Simulation summary

Within PBE+D3(BJ), S3SeSnW (No. 156) is found to have an energy of formation of -0.4 eV/atom. Within HSE06@PBE, LuO3Y (No. 156) ((11-20) in-plane biaxial strain of +1%) is found to have a calculated smallest direct gap of 5.849 eV. Within MACE-MPA-0 (machine-learned potential), CoNi4Si10 (No. 166) (-1.5% [0001] uniaxial strain) is found to have an energy relative to the unstrained cell of 1.795 meV/atom and a uniaxial stress, positive in tension of -2.951 GPa. Within PET-OMAD-S (machine-learned potential), TiNbB4 (P6/mmm) is found to have a bulk modulus of 245 GPa. Within Tersoff (force field), GeSi4 (No. 160) (+3% [0001] uniaxial strain) is found to have an energy relative to the unstrained cell of 9.309 meV/atom and a uniaxial stress, positive in tension of 4.828 GPa. Within PW91, Co (Fm-3m) (+1.5% uniaxial strain along [111]) is found to have a net moment of 1.7 μB/atom. When unstrained Co (close-packed cubic, Fm-3m) is measured, the saturation moment per atom is 1.7 μB. CdO2Sn (No. 99) was studied in vdW-DF-cx (remark: doubtful: it relaxed to a cell whose proportions differ from the given one's by over 8%), where its volume equals 16 Å³/atom. Within DFT (LDA), Cr2MoN4W (No. 164) (ordered P3m1 structure with 18% unlike-atom pairs) is found to have a density of states within about 0.4 eV of the Fermi level of 0.630 states/eV per atom. FeO3V (No. 161) was studied in DFT-PBEsol (remark: doubtful), where its density of states within about 0.2 eV of the Fermi level equals 0.554 states/eV per atom, its spin polarisation near the Fermi level equals -99.22 % and its largest spin moment on one atom equals 3.591 μB. Mg2S3SeZn2 (No. 156) ((0001) in-plane biaxial strain of +1.6%) was studied in DFT-PBEsol, where its lattice constant a equals 4.007 Å, its lattice constant c equals 12.70 Å, its density equals 3.333 g/cm³, its mean distance to the nearest neighbour equals 2.404 Å, its shortest distance from S to its first shell of neighbours equals 2.327 Å and its longest distance from S to its first shell of neighbours equals 2.460 Å. Within DFT-r2SCAN, Na2O4SnZn (No. 20) is found to have a hole mass (harmonic mean over directions) of 1.449 m_e. Within DFT-PBE, Cu3Ni2 (No. 12) ((001) in-plane biaxial strain of -2%) is found to have a volume of 11 Å³/atom. GeHf4O16SiSn2 (No. 115) was studied in HSE06@PBE, where its calculated smallest direct gap equals 5.170 eV. GeO2Sn (No. 36) was studied in PBEsol0, where its calculated band gap equals 2.9 eV. Within DFT-r2SCAN, BiFeO5V (No. 2) is found to have a net moment of 0.5 μB/atom. Fe4Ge7Sc4 (No. 69) was studied in DFT-PBE, where its calculated gap between filled and empty bands at the mesh's k-points, which can be wider than the band gap (0 if under 0.1 eV) equals 0.00 eV. Within DFT-PBE, TiCo (P4/mmm) (at 9 GPa) is found to have a density of states within about 0.4 eV of the Fermi level of 1.010 states/eV per atom, a spin polarisation near the Fermi level of 18.01 % and a largest spin moment on one atom of 0.715 μB. MoN2V (No. 194) was studied in DFT-PBE, where its density of states within about 0.2 eV of the Fermi level equals 0.308 states/eV per atom. Within MACE-MPA-0 (machine-learned potential), cubic Ba2BiO6Ta (No. 225) is found to have an energy relative to the R-3 structure of 15.23 meV/atom. VOF (vanadium(III) oxyfluoride) (No. 62) was studied in DFT-PBEsol, where its net moment equals 0.7 μB/atom. Within DFT-HSE06, rhombohedral bismuth ferrite (No. 161) ((0001) in-plane biaxial strain of -0.75%) is found to have a net moment of 0.0 μB/atom. Measurements on BiFeO3 (perovskite) find a saturation moment per atom of 0.01 μB (in a saturating field, 5 K, weak ferromagnetism of canted antiferromagnet, epitaxial film, SQUID magnetometry). Cl2IPY2 (No. 47) was studied in PET-MAD-S 1.6 (machine-learned potential), where its bulk modulus equals 53 GPa. Within PBE0, F4ScTl (No. 123) (+3% [001] uniaxial strain) is found to have a calculated band gap of 6.7 eV. NiW2 (No. 225) was studied in PET-OMat-S (machine-learned potential), where its lowest optical phonon at the zone centre (negative if imaginary) equals 127.1 cm⁻¹. Within PET-MAD-S 1.6 (machine-learned potential), TaNbO5 (P2/m) (+1.12% shear strain between [010] and [100]) is found to have an energy relative to the unstrained cell of -2.169 meV/atom and a shear stress of 0.578 GPa. A sheet of TlGaTe2 (thallium gallium telluride) was studied in DFT-PBEsol (remark: doubtful), where its ionization energy equals 4.7 eV. In2Al5P2As5 (R3m) (on the lattice of Ga2Al5P2As5) was studied in DFT-PBE, where its mean distance to the nearest neighbour equals 2.417 Å and its mean distance from the In site to its 4 nearest neighbours equals 2.557 Å. Mg3ZnO4 (P-6m2) was studied in DFT-r2SCAN, where its volume equals 11 Å³/atom. GaIn3NSb3 (No. 25) was studied in DFT-PBEsol (remark: without LO-TO splitting), where its top optical phonon equals 326 cm-1. AlAs2In5P4 (No. 8) was studied in r2SCAN+D3(BJ)-ATM, where its volume equals 25 Å³/atom. Within DFT-r2SCAN, half-Heusler PtSnTi (No. 216) ((001) in-plane biaxial strain of +3%) is found to have a volume of 20 Å³/atom. Experiment gives unstrained PtSnTi (F-43m) a volume of 19.48 Å³/atom (diffraction). C4Nb3Ta3Ti2 (No. 156) was studied in optB88-vdW (remark: doubtful), where its density of states within about 0.4 eV of the Fermi level equals 0.578 states/eV per atom.